Volume, by material and method

Cs2LiScCl6 (R-3m)
- calculated, PBEsol: 26.66 Å³/atom
- calculated, LDA: 24.9 Å³/atom
- calculated, PBE: 29.17 Å³/atom
- expt.: 27.66 Å³/atom (diffraction)

rutile CrO2 (P42/mnm)
- calculated, PBEsol: 9.302 Å³/atom
- calculated, PBE: 9.642 Å³/atom
- calculated, LDA: 9.02 Å³/atom
- expt.: 9.50 Å³/atom (diffraction)

Cs5GeAs3 (Pnma)
- calculated, HSE06: 40.84 Å³/atom
- calculated, r2SCAN: 40.05 Å³/atom
- calculated, r2SCAN+rVV10: 38.42 Å³/atom
- expt.: 39.18 Å³/atom (diffraction)

NdAuSb (P63/mmc)
- calculated, r2SCAN: 25.92 Å³/atom
- calculated, PBE: 26.18 Å³/atom
- expt.: 24.94 Å³/atom (295 K, diffraction)